Calculated properties

compound; symmetry; case; theory; remark; result; experimental value
MoS2: monolayer MoS2 with 1 Ni and 3 O added, structure 7e9cc3; -; -; DFT (r2SCAN); -; energy from the start -0.24 eV; -
ZnPtLa (210); Pnma, No. 62; -; RPBE; -; adsorption energy of H by RPBE -0.19 eV; -
NbSeS (0001); R3m, No. 160; -; DFT-PBE; -; surface energy 0.01 J/m²; -
In2O3: In2O3 with 4 O added, in charge state −2, structure 2bbfd9; -; -; our DFT code (PBEsol); -; energy from the start -0.43 eV; -
MgCu2GeO4; C2/c, No. 15; -; DD-r²SCANH with spin-orbit coupling; -; calculated band gap 3.11 eV; -
Cd2PO5H; Cc, No. 9; -; r²SCAN+rVV10; -; net moment 0.00 μB per atom; -
Pd2B (120); Pnnm, No. 58; -; r²SCAN+rVV10; -; surface energy 2.02 J/m²; -
Cu3PS4; Pmn21; -; r²SCAN+rVV10; -; volume 16.9 Å³ per atom; volume 17.52 Å³/atom (diffraction)
3C-SiC, doped with 10^17 cm⁻³ Ga, grown at 1425 °C with anion share 0.8; -; -; VASP (PBEsol); -; "log10 of the holes per cm³ 16.95; log10 of the compensating charge per cm³ 13.29; log10 of the solubility per cm³ 17.58; supersaturation -0.196 eV"; -
barium hexafluoroantimonate (BaSb2F12); P-1, No. 2; -; r²SCAN+rVV10; -; volume 13.9 Å³ per atom; -
double perovskite MoMnBa2O6; -; V_{O}⁰ defect; r²SCAN+U; -; change of the net moment by a vacancy 0.00 μB; -
Nb6Li5KO12; P-6m2, No. 187; -; DFT (r2SCAN); -; volume 10.0 Å³ per atom; -
Cs8S11; Pm, No. 6; -; r²SCAN+rVV10; -; volume 34.5 Å³ per atom; -
CdI2-type GeI2; P-3m1; -; DD-r²SCANH with spin-orbit coupling; -; calculated band gap 2.75 eV; band gap 2.59 eV (optical measurement)
silver–tin alloy (Sn content: 1%, grain size: 200 nm, boundary type: Σ5(310)); -; -; our DFT code (PBE) with saddles; -; "activation energy of silver at the annealed coverage 0.404 eV; segregation energy -0.175 eV"; -
thorium ditelluride (ThTe2); Immm, No. 71; (013) surface plane; r²SCAN+rVV10; -; surface energy 0.50 J/m²; -
Si: silicon with 2 Cu and 1 H added, and 1 Si removed, in charge state +1, structure 2148b6; -; -; DFT (r2SCAN); -; energy from the start -0.55 eV; -
aphthitalite (tripotassium sodium disulfate); -; -; DD-r²SCANH; -; excess of the least direct gap over the band gap by DD-r2SCANH 0.11 eV; -
Ca2AgKCl6; Cmcm, No. 63; element: Ag, temperature: 600, vacancies: 0; PET-MAD, by classical dynamics; an upper limit; "log10 of Ag's tracer diffusion coefficient (or its upper limit) at 600 K in the perfect crystal, in dynamics under a universal potential -5.85 cm²/s; log10 of Ag's ionic conductivity (or its upper limit) at 600 K in the perfect crystal, in dynamics under a universal potential -1.82 S/cm"; -
MoMgO3 (111); P-1, No. 2; -; DFT (r2SCAN); -; ionization potential 2.60 eV; -
LuLiS2; R-3m, No. 166; -; DFT (r2SCAN); -; volume 19.5 Å³ per atom; -
BaP; Fm-3m, No. 225; -; r²SCAN+rVV10; -; "density 3.96 g/cm³; energy above competing phases 449 meV/atom; cohesive energy 3.68 eV/atom; states at Fermi level 1.45 per eV per atom"; -
elpasolite Cs2NaYBr6; Fm-3m; -; DFT (r2SCAN); -; energy of formation -2.11 eV per atom; -
SnLuSbO6; P312, No. 149; -; DFT (r2SCAN); -; net moment 0.00 μB per atom; -